DFT results

- Pb3SnSe4 (Cmmm), Bi substituting for Pb (site 2 of 2), 16.7% Bi: r²SCAN (remark: doubtful) total spin moment per cell 0.154 Bohr magnetons, largest on-site spin moment 0.047 Bohr magnetons
- PdPt3Sn8 (Pm-3m): r²SCAN formation energy -0.41 eV per atom
- FeN2 (Pnnm): r2SCAN+rVV10 average volume per atom 7.5 Å^3/atom
- CaPt3B (P-6m2), neutral missing platinum atom, 30-atom cell, from the pure elements: MACE-MPA-0 (machine-learned potential) defect formation energy 1.83 eV
- CsNa2F3 (Immm), oxygen incorporated on the fluorine sublattice (6-fold site), 1 in 15: HSE06 energy of substitution 4.12 eV
- Ba3CaFe2O9 (P-3m1), aluminum incorporated on the iron sublattice, 1 in 4: SCAN+rVV10 (remark: doubtful: the moment doesn't fit the electron count, so bands are partly filled on this k-mesh) total spin moment per cell 1.972 Bohr magnetons, largest on-site spin moment 2.374 Bohr magnetons
- kyanite (Al2SiO5) (P-1), Pt substituting for Al (site 4 of 4), 1 in 8: r2SCAN+rVV10 energy of substitution 8.96 eV
- Ni2AgCuIn2 (P3m1): r²SCAN formation energy 0.02 eV per atom
- Zr6C3O2 (C2/m): r²SCAN average volume per atom 13.8 Å^3/atom
- YMoN3 (C2/c), vanadium incorporated on the molybdenum sublattice, 1 in 8: WC total spin moment per cell 0.995 Bohr magnetons, largest on-site spin moment 0.544 Bohr magnetons
- Co2PtNi (P4/mmm), neutral missing platinum atom, 32-atom cell, from the pure elements: MACE-MPA-0 (machine-learned potential) defect formation energy 2.24 eV
- HfPtPd2 (P4/mmm): r²SCAN average volume per atom 15.8 Å^3/atom
- TiTa2VSi8 (C2), neutral missing tantalum atom, 36-atom cell, from the pure elements: r²SCAN defect formation energy 1.15 eV
- CsLiMgS2 (I-4m2), (100) facet, 8.3 Å film: r2SCAN+D4 electron affinity 1.67 eV
- Ba2TbSbO6 (Fm-3m): MACE-MPA-0 (machine-learned potential) average volume per atom 15.6 Å^3/atom [observed: volume 15.09 Å³/atom (diffraction)]
- MgYCu4 (F-43m), neutral yttrium-on-magnesium antisite, 24-atom cell: HSE06 near-Fermi-level density of states (DOS, window half-width ≈ 0.4 eV) 0.403 states/eV per atom